Simulation summary

crystal; space group; system; theory; remark; result; expt.
PdCu5(100); #12; slab thickness = 6.3 Å; PBE; -; density of states within about 0.2 eV of the Fermi level 0.412 states/eV per atom; -
rutile hafnium oxide(110); #136; slab thickness = 10.4 Å; PBE; -; surface energy 1.11 J/m2; -
InScZnO4(11-20); #160; slab thickness = 8.5 Å; PBEsol; -; calculated smallest direct gap 1.925 eV; -
1T-HfS2; P-3m1; sheet, 5 layers; LDA; -; cleavage energy 0.21 J/m2; -
Be2Si2As3P; #6; -; PBEsol; -; volume 18.2 Å³/atom; -
rock-salt TiN; Fm-3m; (110) surface, 8.9 Å film; LDA; -; density of states at the Fermi level 0.383 states/eV per atom; -
stishovite (SiO2); P42/mnm; (100) surface, 4.2 Å film; HSE06@PBE; -; calculated smallest direct gap 6.659 eV; bulk SiO2 (P42/mnm): optical gap 8.75 eV (single crystal, 290 K, optical absorption threshold)
TiMo3N2; Imm2; (010) surface, 6.3 Å film; r²SCAN; -; density of states within about 0.2 eV of the Fermi level 0.586 states/eV per atom; -
ThReB4; #65; -; r²SCAN+SOC; -; calculated band gap 0.00 eV; -
LaNbO4; I41/a; Sr substituting for La, 1 in 4; PBE; -; "lattice constant a 5.455 Å; lattice constant c 11.77 Å; mean distance from the doped site to its 8 nearest neighbours 2.594 Å; change in volume per atom 0.908 %"; -
Mg2Cd2HgTeSe4(100); #5; slab thickness = 19.4 Å; PBEsol; doubtful: the cells may differ in a second way, such as a distortion that only some of them made, so their differences needn't come from the stated change; calculated band gap 0.81 eV; -
ZrSn3Se8; #164; atomically thin sheet, 1 ML; PBE+D3(BJ); -; cleavage energy 0.38 J/m2; -
diamond cubic Si; Fd-3m; (001) surface, 9.5 Å film, hydrogen-capped; PBEsol; -; calculated smallest direct gap 1.179 eV; bulk Si (Fd-3m): smallest direct gap 3.4 eV (300 K)
zinc-blende AlAs; F-43m; (110) surface, 10.0 Å film; LDA; -; surface energy 0.91 J/m2; -
ZrSnS4; Imma; -; PBEsol; -; hole mass (harmonic mean over directions) 0.636 m_e; -
Tl2VCS(11-20); #187; slab thickness = 3.5 Å; r²SCAN; -; ionization energy 3.71 eV; -
Zr2SiGe; #11; Nb_Zr center (next to 3 Ge and 4 Si), with 12.5% niobium; PBE; -; density of states within about 0.4 eV of the Fermi level 0.354 states/eV per atom; -
W2MoGe3Si3(010); #8; slab thickness = 4.6 Å; PBEsol; -; density of states within about 0.2 eV of the Fermi level 0.593 states/eV per atom; -
Cd2SSe; #156; -; PBE+D3(BJ); doubtful: it includes the strain energy of another functional's geometry; formation energy -0.60 eV/atom; -
B1 indium nitride; -; B_N center, substituted fraction x = 1/16; r²SCAN; doubtful: the average over energy may be far from the value at the Fermi level itself, and can even change the other way; density of states within about 0.4 eV of the Fermi level 0.229 states/eV per atom; -
δ-niobium nitride; -; -; PBEsol; doubtful; density of states within about 0.4 eV of the Fermi level 0.525 states/eV per atom; -
ZrSiN2O; #9; -; PBE; -; mean electron effective mass 2.19 m_e; -
NiIn4(110); #68; slab thickness = 10.9 Å; PBE; doubtful: it includes the strain energy of another functional's geometry; surface energy 0.72 J/m2; -
Sc2AlN3; #15; -; RPBE; doubtful: it includes the strain energy of another functional's geometry; formation energy -1.61 eV/atom; -